1. OH-terminated amorphous SiO₂ (4.1 OH/nm²), reaction O-SiH(NMe2)2* + H2O → O-SiH(NMe2)(OH)* + HNMe2 (co-reactant's ligand exchange; following O-H* + SiH(NMe2)3 → O-SiH(NMe2)2* + HNMe2; the grafted Si is bonded to one O of the surface), surface supercell of 1.45 nm²: r²SCAN+rVV10 (remark: one patch of a glass that a learned potential made) ZPE correction to the activation barrier, relative to the adsorbed state -0.09 eV, ΔE_ZPE of the TS with respect to the separated reactants 0.01 eV, zero-point correction to E_ads before reaction 0.10 eV, ZPE correction to the reaction energy, separated reactants → separated products 0.10 eV
2. reaction CH₂CH* + O* → CH₂C* + OH* on the Ir(211) surface: harmonic transition-state theory on r²SCAN+rVV10//rev-vdW-DF2 (remark: the same calculation in rev-vdW-DF2 missed its lab check on barriers) log10 of the forward rate constant in s⁻¹ at 200 °C, per site at unit coverages -4.4, log10 of the forward rate constant in s⁻¹ at 300 °C, per site at unit coverages -1.4, log10 of the forward rate constant in s⁻¹ at 400 °C, per site at unit coverages 0.7, log10 of the backward rate constant in site⁻¹ s⁻¹ at 300 °C and unit coverages -0.9
3. diamond cubic silicon (Fd-3m), Caᵢ, charge +1, spin 1/2, about C3v symmetry, nucleus: Si with 4 Si at 2.34 to 2.50 Å and 1 Ca at 2.83 Å, 2.83 Å from the atom with the most spin, mean of 3 alike: DD-PBE0 on HSE06 geometries (remark: probably depends on the cell's size; the isotropic part lacks core polarization) Si-29 contact hyperfine constant -0.40 MHz, ²⁹Si anisotropic HFCC A_aniso (A∥ = A_iso + 2A_aniso) -3.88 MHz
4. the reaction Si2H6* → 2 SiH3* on Mo(110) precovered with 5.3 Cl per nm², 1.12 nm² cell: rev-vdW-DF2 (remark: this method missed its lab check on clean surfaces' barriers; an adsorbate has partly split; it may split as it lands; the layer rearranges into a higher form than its reference, and a lower one may exist) barrier height from the adsorbed reactant to the transition state 0.46 eV
5. D022 vanadium trialuminide (I4/mmm): optB88-vdW//rev-vdW-DF2 formation energy from the elements -0.29 eV atom⁻¹ [experimental value: formation enthalpy = -111 kJ/mol (at 298 K, by calorimetry)]
6. Ru (P63/mmc), free-standing 0.27 nm thick (11-20) film, 2 atomic layers, 300 K, current along [1-100]: PBEsol + non-self-consistent spin-orbit coupling on rescaled r²SCAN geometries (remark: not checked against measurements; functionals differ widely on its moments) width-normalized ballistic conductance at ΔEF = -0.2 eV 4.92 G₀/nm, width-normalized ballistic conductance at ΔEF = -0.1 eV 4.95 G₀/nm, width-normalized ballistic conductance at ΔEF = +0.1 eV 3.27 G₀/nm, width-normalized ballistic conductance at ΔEF = +0.2 eV 2.54 G₀/nm
7. gas-phase reaction SiHCl3 → SiCl3 + H: ωB97M-V//PBE0-D3(BJ) (remark: not checked against measurements) molar reaction enthalpy at 298 K 387.9 kJ mol⁻¹
8. tetragonal TiAlN₂ (I4₁/amd), Ru_Al, atomically ordered alloy: RPBE on r²SCAN geometries (remark: not checked against measurements) solution energy of Ru relative to bulk Ru and bulk Al 2.99 eV
9. InGaZnO₄ in a low-density amorphous state at 4.75 g/cm³, Ga atom (bonded to 4 O; 3.81 Å from the defect) at interstitial H (charge -1; as a hydroxyl; nearest metals Zn at 2.4 Å, In at 2.7 Å, In at 2.8 Å, Zn at 2.9 Å and In at 2.9 Å): r2SCAN meta-GGA (remark: such values missed their lab check; a learned potential made the glass; metals trap two of the electrons, and in HSE06 such forms are almost never as stable as charge +1; includes a lasting rearrangement of the glass) gallium-71 quadrupolar coupling C_Q 29.8 MHz, EFG tensor asymmetry 0.30
10. H_1 on W(110): transition-state theory on r²SCAN+rVV10 (remark: this method missed its lab check on barriers; only a scale, as the barrier is under 3 kT) site-to-site jump frequency per path along the easiest direction at 250 °C 1.5e+12 s⁻¹, site-to-site jump frequency per path along the easiest direction at 400 °C 2.5e+12 s⁻¹
11. bare, unpassivated (110) RuAl, Si atom (in ISi; bonded to I, and to 2 Ru of the surface) of reacted SiI4 (split into ISi (on Ru) and 3 × I (on Ru)), adsorbed at a surface density of 1.00 × 10¹⁴ per cm²: RPBE ΔSCF on r²SCAN+rVV10 geometries (remark: not checked against measurements; other products may be lower) work-function-corrected Si 2p3/2 binding energy shift vs. Si with 4 bonded I neighbours in SiI₄ vapour (Φ of the adsorbate-free surface added) -4.32 eV
12. GaN:Se (P6₃mc) with [Se] = 6.1×10²⁰ cm⁻³ (1.39% of N sites), non-SOC calculation, ordered array of neutral impurities, host at its undoped r2SCAN lattice constants: r2SCAN meta-GGA (remark: the same calculation in HSE06 missed its lab check) absorption-edge blueshift of the pristine host in the rigid-band approximation (RBA) at equivalent electron doping 1.088 eV, optical mass for the same number of electrons added to the frozen bands of the undoped host 0.370 m_0, bare plasma frequency ωp of the pristine host under rigid-band n-type doping to the same carrier density 1.51 eV
13. H2S adsorbed on fluorinated monoclinic ZrO2(-111), with 18.0 F per nm², coverage 0.75 per nm², intact: r²SCAN+rVV10 (remark: the surface is metastable, as it has a lower form; a bond of the surface opens) adsorbate net charge from Bader analysis 0.13 e, adsorption-induced change in vacuum level, ΔE_vac -0.29 eV
14. bixbyite indium oxide, nearest-neighbor Ge_In–N_O pair, charge +3, spin 1/2, on the In site with 6 O at a mean 2.19 Å, about C1 symmetry, nucleus: N with 1 O at 1.35 Å and 1 Ge at 1.87 Å, part of the defect and with the most spin: PBEsol on HSE06 geometries (remark: the sign means little, as η is near 1) ¹⁴N nuclear quadrupole coupling constant -3.55 MHz
15. Cu(111) (bare) vs. AlN(0001) (top Al atoms: 75% NH₂, 25% NH₃), initial uptake of methoxo(methyl)bis(methylcyclopentadienyl)hafnium with no inhibitor, at 10 Pa precursor: transition-state theory on optB88-vdW//r²SCAN+rVV10 (no better than guessing on published processes) (remark: r2SCAN+rVV10 missed its lab check on sticking probabilities; first steps on ideal surfaces, not a film's selectivity; the limits are for a further step that takes 1 s or no time; this approach missed its lab check on selectivity; uptake on AlN is rough; uptake on Cu(111) may be too high) lower bound on the uptake rate on Cu(111) relative to that on AlN at 150 °C, as log10 9.8, lower bound on the uptake rate on Cu(111) relative to that on AlN at 250 °C, as log10 7.8, lower bound on the uptake rate on Cu(111) relative to that on AlN at 350 °C, as log10 6.5, upper limit of log10(R_Cu(111)/R_AlN) for uptake at 150 °C 18.0, upper limit of log10(R_Cu(111)/R_AlN) for uptake at 250 °C 14.5, upper limit of log10(R_Cu(111)/R_AlN) for uptake at 350 °C 12.1
16. addition reaction MoO₂F₂ + SiH₄ → MoH(O)(SiH₃O)F₂ in the gas phase: transition-state theory with Eckart tunneling on ωB97M-V//ωB97X-D3(BJ) (remark: not checked against measurements; may be far slower at low pressure) log10 of the bimolecular rate constant in cm³/(molecule·s) at 100 °C (high-pressure limit) -24.1, log10 of the bimolecular rate constant in cm³/(molecule·s) at 200 °C (high-pressure limit) -21.8, log10 of the bimolecular rate constant in cm³/(molecule·s) at 300 °C (high-pressure limit) -20.3, log10 of the bimolecular rate constant in cm³/(molecule·s) at 400 °C (high-pressure limit) -19.2
17. gaseous WBr3, name: tungsten tribromide: ωB97M-V//ωB97X-D3(BJ) W 5d AO contribution to the ionized MO (vertical ionization) 71 %, Br 4p AO contribution to the ionized MO (vertical ionization) 27 %, √⟨r²⟩ of the orbital emptied upon vertical ionization 1.7 Å
18. gaseous nHexNH2, name: hexylamine: ωB97X-D3(BJ) smallest carbon-hydrogen bond distance 1.102 Å, r_max(C–H) 1.110 Å, C–C bond distance 1.528 Å, length of the C–N bond 1.464 Å, length of the N–H bond 1.014 Å
19. monoclinic hafnium oxide, H_O, threefold-coordinated O site, charge state -1, H displaced off-site on relaxation, free-carrier scattering neglected, defect concentration 1×10²⁰ cm⁻³: PBEsol (partly with r²SCAN force constants) + T-matrix and Boltzmann transport (remark: the same calculation in r2SCAN missed its lab check on dopants that give free carriers; the change in the bonds probably reaches beyond the atoms calculated; the host's anharmonic force constants fit less well than usual; rough, as an atom is too loosely held to be harmonic) mode-averaged phonon scattering rate at 1.5 THz due solely to defect-induced mass disorder 0.0086 ns⁻¹, mode-averaged phonon scattering rate at 2 THz due solely to defect-induced mass disorder 0.025 ns⁻¹, mode-averaged phonon scattering rate at 3 THz due solely to defect-induced mass disorder 0.12 ns⁻¹, mode-averaged phonon scattering rate at 4 THz due solely to defect-induced mass disorder 0.61 ns⁻¹, mode-averaged phonon scattering rate at 6 THz due solely to defect-induced mass disorder 7.4 ns⁻¹, mode-averaged phonon scattering rate at 8 THz due solely to defect-induced mass disorder 31 ns⁻¹
20. polar orthorhombic (Pca21) HfO2 with Ba on 3.12% of the cation sites and compensating vacancies on 1.56% of the O sites, (001) film at +1% biaxial strain, one quasi-random Hf31BaO63 cell: r²SCAN+rVV10 Born effective charge Z* of Ba (average) 2.85 e, Born effective charge Z* of Hf (average) 5.18 e, Born effective charge Z* of O (average) -2.59 e
21. gaseous SnMeF, name: fluoro(methyl)tin: CCSD(T)//ωB97X-D3(BJ) (remark: not checked against measurements) first vertical ionization energy 9.01 eV, adiabatic ionisation potential (AIP) 8.73 eV, vertical electron affinity EA_v 0.80 eV, AEA 0.91 eV, E(neutral) − E(anion) at the anion's equilibrium geometry 0.98 eV
22. isolated I⁰–Os⁰ atom pair, lowest state identified, negative values mean the osmium end is negative: scalar-relativistic r²SCAN dipole moment at R = 0.4 Å 0.28 D, dipole moment at R = 0.45 Å 2.32 D, dipole moment at R = 0.5 Å 0.63 D, dipole moment at R = 0.6 Å -1.60 D, dipole moment at R = 0.7 Å -4.65 D, dipole moment at R = 0.8 Å -4.58 D
23. amorphous In-Ga-Zn oxide (In:Ga:Zn = 1:3:2), Zn atom (bonded to 4 O; 3.48 Å from the defect) at an O vacancy (charge 0; the missing O was bonded to 3 In and 1 Ga; nearest metals Ga at 1.7 Å, In at 2.2 Å, In at 2.5 Å, In at 2.6 Å and Zn at 3.1 Å): r2SCAN meta-GGA (remark: not checked against measurements; a learned potential made the glass; with the core hole its sign may differ) initial-state Zn 1s core-level binding energy shift relative to the Zn average in the defect-free film -0.16 eV, initial-state Zn 1s core-level shift (CLS) from the same atom's binding energy in the pristine structure 0.12 eV
24. Cu2O(100) with 5.6 bridging OH per nm² (a model of copper's native oxide), reaction MoCl5 → MoCl4* + Cl*, 1.43 nm² cell: optB88-vdW//r²SCAN+rVV10 (remark: not checked against measurements; the product is barely a minimum) reaction energy to the adsorbed products, relative to the separated reactants -1.63 eV
25. interstitial F in amorphous In-Zn oxide (In:Zn = 1:5), Fermi level at the conduction band minimum, against ½F2: HSE06 hybrid DFT (remark: a learned potential made the glass; not checked against measurements) σ(E_f) over sites, q = -1 0.36 eV
26. the gas-phase dissociative ionization e⁻ + N2H2 → N2H⁺ + H + 2 e⁻, parent molecule: diazene: ωB97M-V//ωB97X-D3(BJ) thermochemical reaction threshold ΔE(0 K) 10.91 eV
27. O-vacancy defect near the interface of an amorphous ZrO₂ film on amorphous SiO₂, 0.3 Å into the amorphous ZrO2 from interface 1, total charge +2, reaction: H in the O vacancy + H on a nearby anion → the vacancy + H2: r2SCAN meta-GGA (remark: one path at one site in one model; the reactants have a lower arrangement; not checked against measurements) barrier for the forward reaction 1.69 eV, energy difference between final and initial states, E_f − Ei 0.06 eV
28. gas-phase dissociative ionization e⁻ + 4-MeOC6H4NH2 → C7H7O⁺ (SMILES COc1cc[c]cc1) + NH2 + 2 e⁻, parent molecule: 4-methoxyaniline: B2GP-PLYP-D3(BJ)//ωB97X-D3(BJ) (remark: this method's mean absolute error is over its lab check's limit; a ground state's spin is unsure) thermochemical reaction threshold ΔE(0 K) 12.53 eV
29. the aqueous cleavage of the Si-Si bond of SiHF-Si on an edge of a ten-atom cage cut from silicon and capped with H, as on a (100) face (a cluster model of silicon) by water, 3 further explicit waters, in pure water, associative path: ωB97M-V/C-PCM//B3LYP-D4 (remark: this method missed its lab check; the change with temperature is unreliable) log10 of the pseudo-first-order Eyring rate constant per bond in s⁻¹ at 80 °C in pure water -1.4, log10 of the pseudo-first-order Eyring rate constant per bond in s⁻¹ at 160 °C in pure water -0.3
30. surface reaction CH₃OH* → CH₃O* + H* on the Al-terminated γ-TiAl(110) surface: optB88-vdW//rev-vdW-DF2 (remark: not checked against measurements) reaction energy with each species adsorbed separately -1.31 eV
31. gas-phase ion-pair dissociation e⁻ + RhH(CO) → Rh(CO)⁺ + H⁻ + e⁻: CCSD(T)//ωB97X-D3(BJ) (remark: not checked against measurements; some of this molecule's thresholds have a large triples correction) thermochemical reaction threshold ΔE(0 K) 10.02 eV
32. N_O in amorphous In-Ga-Zn-O (In:Ga:Zn = 3:1:2), where the removed O had bonds to Ga (1.85 Å), Zn (2.02 and 2.05 Å) and In (2.11 Å): HSE06 hybrid DFT (remark: a learned potential made the glass; not checked against measurements, and a related check on crystals missed; a single hole may be bound too weakly; one site in one model; includes a lasting rearrangement of the glass) (+1/0) thermodynamic transition level below the conduction band edge 0.12 eV, (+1/0) thermodynamic transition level above the valence band edge 2.03 eV